At the DFT-PBE level, cubic Al3Co4Fe (No. 229) shows a largest local moment of 2.67 Bohr magnetons, a magnetization of 0.63 T, an unsigned degree of spin polarisation at EF of 100 % and an energy of the lowest non-ferromagnetic order relative to the ferromagnetic state of 41 meV per magnetic atom. According to DFT-r2SCAN, KOsO3 (R-3m) has a largest local moment of 1.03 Bohr magnetons, a magnetization of 0.00 T and an energy of the lowest non-ferromagnetic order relative to the ferromagnetic state of -156 meV per magnetic atom. At the DFT-PBE level, rhombohedral iron(II) tantalate (No. 146) shows a largest local moment of 3.27 Bohr magnetons, a magnetization of 0.00 T and an energy of the lowest non-ferromagnetic order relative to the ferromagnetic state of -1 meV per magnetic atom. When FeTa2O6 (P42/mnm) is measured, the ordered moment is 4.08 μB (for Fe). At the DFT-r2SCAN level, SrCoZnIn4 (P4/mmm) shows a largest local moment of 1.15 Bohr magnetons, a magnetization of 0.00 T, an unsigned degree of spin polarisation at EF of 0.0 % and an energy of the lowest non-ferromagnetic order relative to the ferromagnetic state of -19 meV per magnetic atom. According to DFT-PBE, ScCrSi2S6 (P2/c) has a largest local moment of 2.64 Bohr magnetons, a magnetization of 0.00 T and an energy of the lowest non-ferromagnetic order relative to the ferromagnetic state of -21 meV per magnetic atom. According to DFT-PBE, EuNi2B2C (I4/mmm) has a largest local moment of 6.39 Bohr magnetons, a magnetization of 0.00 T, an unsigned degree of spin polarisation at EF of 0.0 % and an energy of the lowest non-ferromagnetic order relative to the ferromagnetic state of -1 meV per magnetic atom. According to DFT-r2SCAN, hexagonal Be2Ru3Lu (No. 191) has a largest local moment of 0.73 Bohr magnetons, a magnetization of 0.00 T, an unsigned degree of spin polarisation at EF of 0.0 % and an energy of the lowest non-ferromagnetic order relative to the ferromagnetic state of -1.6 meV per magnetic atom. At the DFT-r2SCAN level, rhombohedral CrCo3KS5 (No. 160) shows a largest local moment of 2.77 Bohr magnetons and a magnetization of 0.00 T. According to r²SCAN+rVV10, orthorhombic FeNiS (No. 63) has a largest local moment of 2.97 Bohr magnetons, a magnetization of 0.00 T, an unsigned degree of spin polarisation at EF of 0.0 % and an energy of the lowest non-ferromagnetic order relative to the ferromagnetic state of -31 meV per magnetic atom. According to r²SCAN+rVV10, Heusler SnMnPd2 has a largest local moment of 4.18 Bohr magnetons, a magnetization of 0.79 T, an unsigned degree of spin polarisation at EF of 10 % and an energy of the lowest non-ferromagnetic order relative to the ferromagnetic state of 31 meV per magnetic atom. Experiment gives it an ordered moment of 4.23 μB (for Mn, magnetic and neutron diffraction study) and a saturation moment per atom of 1.06 μB (L21, spontaneous magnetisation at 4.2 or 5 K). According to r²SCAN+U, monoclinic MoY2Li2O5 (No. 15) has a largest local moment of 2.19 Bohr magnetons, a magnetization of 0.00 T and an energy of the lowest non-ferromagnetic order relative to the ferromagnetic state of -293 meV per magnetic atom. At the DFT-r2SCAN level, Ra2FeO4 (C2/m) shows a largest local moment of 2.84 Bohr magnetons, a magnetization of 0.00 T and an energy of the lowest non-ferromagnetic order relative to the ferromagnetic state of -13 meV per magnetic atom.